Computed values

At the HSE06 hybrid DFT level, NiCuMo2 (space group Pmm2) shows an atomic volume of 13.1 A^3/atom.

At the HSE06 hybrid DFT level, hexagonal strontium monoaluminate (space group P6_322) shows an atomic volume of 14.0 A^3/atom. When SrAl2O4 (P21) is measured, the volume is 13.71 Å³/atom (diffraction).

At the r2SCAN meta-GGA level, ordered In0.5Al0.5P0.75Sb0.25 (space group Amm2) shows an atomic volume of 25.1 A^3/atom.

According to r2SCAN+rVV10, Mg2YFe2 (space group I4/mmm) has an atomic volume of 19.6 A^3/atom.

According to DFT-LDA, Ga5PBi3Sb (space group Imm2) has an atomic volume of 27.6 A^3/atom.

At the vdW-DF-cx level, MgGeAs2 (space group Pna21) shows an atomic volume of 25.5 A^3/atom.

At the r2SCAN meta-GGA level, CuAuCsTe2 (space group Cmme) shows an atomic volume of 33.2 A^3/atom.

At the r2SCAN+D3(BJ)-ATM level, BiCu3Mg2 (space group R-3m) shows an atomic volume of 17.9 A^3/atom.

According to PET-MAD-S 1.6+D3(BJ) (machine-learned potential), Al5As2P3 (space group R3m) (+1.5% biaxial strain in the (0001) plane) has an atomic volume of 21.6 A^3/atom.

According to DFT (PBEsol), Al2BP3 (space group P3m1) has an atomic volume of 17.4 A^3/atom.

At the HSE06+D3(BJ) level, V2S5 (space group P21/m) (-0.5% biaxial strain in the (001) plane) shows an atomic volume of 19.0 A^3/atom.

According to DFT-LDA, Ir3Ni5Ta4 (space group C2/m) has an atomic volume of 13.4 A^3/atom.

According to DFT-LDA, ordered In0.5Al0.5S (space group Cm) has an atomic volume of 22.5 A^3/atom.

According to r2SCAN meta-GGA, Zn2InZr (space group I-4m2) has an atomic volume of 18.7 A^3/atom.

At the PET-OMat-S (machine-learned potential) level, rock-salt SrO (space group Fm-3m) shows an atomic volume of 17.6 A^3/atom. In experiments on it, the volume is 17.01 Å³/atom (diffraction).

At the DFT (PBEsol) level, ordered CsK0.5Na1.5H2F (space group C2) shows an atomic volume of 19.8 A^3/atom.

At the r2SCAN meta-GGA level, Ir2HfY (space group P4/mmm) shows an atomic volume of 18.7 A^3/atom.

According to MACE-MPA-0 (machine-learned potential), Ga3AsSb2 (space group P3m1) (at 4 GPa) has an atomic volume of 26.0 A^3/atom.

At the HISS level, Nb5Hf (space group Cmmm) (at a pressure of 7.5 GPa) shows an atomic volume of 17.9 A^3/atom.

According to HSE06 hybrid DFT, AlCuMg2Se4 (space group I-42m) (ε_biax = -1.5% in the (100) plane) has an atomic volume of 23.9 A^3/atom.

According to rev-vdW-DF2, BiYNa2O4 (space group P2/m) (at a pressure of 2.5 GPa) has an atomic volume of 14.0 A^3/atom.

At the SOGGA11 level, In3Sc6PN2 (space group C2/m) shows an atomic volume of 19.5 A^3/atom.

According to rev-vdW-DF2, gallium sesquiselenide (Ga2Se3) (space group Pnma) has an atomic volume of 26.6 A^3/atom. As measured, Ga2Se3 (Cc) has a volume of 24.56 Å³/atom (diffraction).

At the rVV10 level, SnCu2Br6 (space group R-3) (at a pressure of 8 GPa) shows an atomic volume of 22.2 A^3/atom.